DFT results

LAK predicts that Cs2Hg2Sb2Se3S3 [Cm] has a theoretical band gap of 1.3 eV. HSE06 hybrid DFT predicts that a (100) slab of zirconium dioxide (ZrO₂) [P4₂/nmc] (16.3 Å film) has a theoretical band gap of 5.0 eV. Measurements on bulk ZrO2 (tetragonal, P42/nmc) find a band gap of 5.8 eV. HSE03 predicts that a (0001) slab of YbMg₂Sb₂ [P3̄m1] (14.8 Å film) (remark: 4f levels left out) has a theoretical band gap of 1.5 eV. DFT (PBEsol) gives a (110) slab of CuAu-type NaBi (14.4 Å film) a theoretical band gap of 0.0 eV. When bulk NaBi (P4/mmm) is measured, the band gap is 0 eV (a metal, no gap). PBE+D3 gives an isolated sheet of antimony(III) telluride (Sb₂Te₃) [R3̄m] (2 layers) a theoretical band gap of 0.4 eV. In experiments on bulk Sb2Te3 (rhombohedral, R-3m), the band gap is 0.3 eV. HSE03 predicts that the (110) surface of AlN [F-43m] (4.7 Å film) has a theoretical band gap of 2.5 eV. Experiment gives bulk AlN (zincblende, F-43m) a band gap of 5.34 eV. PBEsol+D3(BJ) gives 2H-SnS2 [P-3m1] a theoretical band gap of 1.0 eV. In experiments on SnS2 (P-3m1), the band gap is 2.25 eV (2H polytype, hexagonal layered, single crystal, 300 K, FTIR optical absorption). HSE06 hybrid DFT gives a sheet of Si3H (with Cl for the outermost H) a theoretical band gap of 1.6 eV. AM05 predicts that a (001) film of CoFe (about 8 Å thick ({110} on the underlying cubic axes), with Ru for the outermost Fe) has a theoretical band gap of 0.0 eV. r2SCAN+D3(BJ) predicts that BiSbTe₃ [R3m] has a theoretical band gap of 0.5 eV. DFT (PBEsol) gives a (112̄0) slab of WMo₂N₃ [P6̄m2] (8.5 Å film) a theoretical band gap of 0.0 eV. PBE0@PBE gives a (110) slab of Ge₂N₂O [Cmc2₁] (19.7 Å film) a theoretical band gap of 4.4 eV. DFT (PBE) predicts that Hf₅Zr [P6̄m2] has a theoretical band gap of 0.0 eV. DFT-LDA gives ordered In₀.₅Al₀.₅As [P3̄m1] a theoretical band gap of 0.0 eV. DFT (PBEsol) gives ThCu₂ [P6/mmm] a theoretical band gap of 0.0 eV. HSE03 predicts that an isolated sheet of TlH has a theoretical band gap of 0.2 eV. revPBE predicts that a (001) slab of Pd₂Au [Cmcm] (9.9 Å film) has a theoretical band gap of 0.0 eV. PBE0@PBE gives a sheet of rhombohedral Bi2Se3 [R-3m] (2 layers) a theoretical band gap of 1.4 eV. Experimentally, Bi2Se3 (tetradymite-type layered, R-3m) has an optical gap of 0.52 eV (few layers, film, 6 layers, optical absorption). DFT (PBE) gives a (110) slab of LaNO₄ [I4₁/amd] (5.0 Å film) a theoretical band gap of 2.9 eV. DFT-LDA predicts that CsKSe₃ [Cmc2₁] has a theoretical band gap of 0.8 eV. HSE06 hybrid DFT gives a (110) slab of B3 titanium monocarbide (10.0 Å film) a theoretical band gap of 0.9 eV. DFT (PBEsol) gives ZrTa₄C₅ [C2/m] a theoretical band gap of 0.0 eV. HSE06@PBE predicts that a (101̄0) slab of 4H-silicon carbide (8.1 Å film, hydrogen-capped) has a theoretical band gap of 3.8 eV. When bulk SiC (4H, P63mc) is measured, the band gap is 3.2 eV (indirect). HSE06@PBE predicts that an isolated sheet of PbHgTe₂ [R3m] (3 layers) has a theoretical band gap of 0.7 eV. GW (G0W0 from PBEsol) gives Sc₂GeSiO₇ [Cm] a theoretical band gap of 7.0 eV. PBE+rVV10L gives an isolated sheet of Janus SnSSe (2 layers) a theoretical band gap of 0.8 eV. Experiment gives SnSSe (alloy, P-3m1) a band gap of 1.59 eV (nanostructure, diffuse reflectance). HSE06@PBE predicts that MgZnGe₂O₆ [R3] has a theoretical band gap of 4.5 eV. DFT-LDA gives SnPbGe2Bi4Te10 [P1] a theoretical band gap of 0.2 eV. revPBE gives PdSn₄ [Ccce] a theoretical band gap of 0.0 eV. DFT (PBE) gives a film, in (100) orientation, of GaAlO₃ (about 12 Å thick (on the ordered crystal's own axes)) a theoretical band gap of 3.2 eV. vdW-DF-cx predicts that WSSe [P3m1] has a theoretical band gap of 0.5 eV. In experiments on WSSe (P3m1), the optical gap is 1.84 eV (film, 1 layer, photoluminescence band centre). DFT (PBEsol) predicts that In6Al2P6SbAs [Cm] has a theoretical band gap of 0.5 eV.